BaSrZrTiO6 (F-43m)
functional: DFT-PBEsol
elastic Debye temperature: 581.2 K

zirconium trisulphide (P2₁/m), +2% biaxial strain in the (001) plane
functional: rVV10
lattice constant a: 5.290 Å
lattice constant b: 3.746 Å
lattice constant c: 8.937 Å
observed: ZrS3 (P21/m): a = 5.12, b = 3.62, c = 8.98 Å (powder X-ray diffraction, on the paper's own axes)

TaMoS₂Se₂ (P-6m2), Bi incorporated on the Ta sublattice (BiTa), 1/4 substitution
functional: DFT (LDA)
remark: doubtful: it includes the strain energy of another functional's geometry
substitution energy: 4.94 eV

HfZnGa (P-62m)
functional: PET-OMat-S (machine-learned potential)
volume: 17.2 Å³ per atom

AgAu₃In₄N₄I₄ (C2)
functional: DFT-PBE
volume: 25.2 Å³ per atom

KNaTaNbO₆ (Pmmm)
functional: AM05
remark: doubtful: the cell and its end members may not have kept one structure
energy of mixing from K2TaNbO6 and Na2TaNbO6 in the P4/mmm structure: 0.858 meV/atom

lithium zinc nitride (1 1 0) (F-43m), 8.6 Å thick film
functional: PET-OMAD-S (machine-learned potential)
surface energy: 1.13 J/m²

Pt₂S₂SeTe (P3m1), free-standing 2D crystal, 1-layer-thick film
functional: DFT (LDA)
calculated smallest direct gap: 0.845 eV

GaAlN₂ (0 1 0) (Cm), 4.8 Å thick film
functional: PBE0@PBE
calculated smallest direct gap: 3.521 eV

Li₂AgSn₂ (0 0 1) (I4₁/amd), 5.0 Å thick film
functional: DFT-PBEsol
work function: 3.40 eV

cubic tripotassium antimonide (1 1 0), 8.9 Å thick film
functional: HSE06@PBE
calculated band gap: 0.64 eV
observed: K3Sb (cubic, Fm-3m): band gap = 1.4 eV (p-type)

Mg₄SnGe (P4/mmm), N incorporated on the Ge sublattice (NGe), 1/4 substitution
functional: DFT-PBEsol
remark: doubtful
substitution energy: 1.13 eV